Calculated properties

As measured, CaSi (Cmcm) has a highest zone-centre phonon of 355.9 cm⁻¹ (film, micro-Raman at room temperature). When CrB-type CaSi is calculated with DFT (PBEsol) (remark: without LO-TO splitting), the highest phonon wavenumber at q = 0 (without LO–TO splitting) is 383 cm^-1. When HgCd2BeSe4 [Pm] is calculated with PET-OMAD-S (machine-learned potential) (remark: without LO-TO splitting), the highest phonon wavenumber at q = 0 (without LO–TO splitting) is 472 cm^-1.